Calculated properties

Compound & Space group & Case & Functional & Remark & Result & lab value \\
\hline
H1 O2 Sc1 & Cmc2$_1$ & $\mathrm{N_{O}}$ defect (3-fold site), 12.5% N & r2SCAN+D3(BJ) & - & calculated widest gap near the Fermi level 2.759 eV; calculated gap between filled and empty levels 1.569 eV & - \\
Cs2 F6 In1 Sc1 (110) & Fm-3m & 13.4 Å film & DFT-PBE & - & mean distance to the nearest neighbour 2.274 Å; distance between the film's outermost nuclei 12.13 Å; shortest distance between two atoms 1.973 Å & - \\
K1 Ni2 Se2 & I4/mmm & - & PET-MAD-S 1.6 (machine-learned potential) & - & volume 20.0 Å³ per atom & volume = 20.49 Å³/atom (300 K, diffraction) \\
Ga1 Sb3 Se4 Te2 & Cm & - & r2SCAN+D3(BJ) & - & volume 28.0 Å³ per atom & - \\
Sc3InGa2N6 & Cm & neutral Sc vacancy (site 2 of 3), 24-atom cell & DFT-HSE06 & - & calculated widest gap near the Fermi level 1.325 eV; calculated gap between filled and empty levels 0.000 eV; net spin moment of the cell 2.998 μB; largest spin moment on one atom 0.491 μB & - \\
Ba1 Sn1 & Cmcm & - & DFT-PBE & - & volume 40.3 Å³ per atom & volume = 38.53 Å³/atom (diffraction) \\
B2 YRh (110) & Pm-3m & 12.0 Å film & DFT-PBEsol & - & work function 3.64 eV & - \\
W2Mo5 & R-3m & (0001) surface, 19.0 Å film & DFT-PBE & doubtful: it includes the strain energy of another functional's geometry & surface energy 3.06 J/m² & - \\
Heusler Co$_2$MnGa & Fm-3m & $\mathrm{Va_{Co}}^{0}$ defect, 32-atom cell, from the pure elements & PET-OMat-S (machine-learned potential) & - & formation energy 1.20 eV & - \\
Al1 In1 P2 (100) & P-4m2 & 10.0 Å film & HSE06@PBE & - & electron affinity 4.12 eV & - \\
GaAl2AsSb2 & Imm2 & - & PBE+D3(BJ) & doubtful & electron effective mass 0.16 electron masses & - \\
Co1 F6 K2 Na1 & F-43m & - & DFT-PBEsol & - & largest spin moment on one atom 3.103 μB & - \\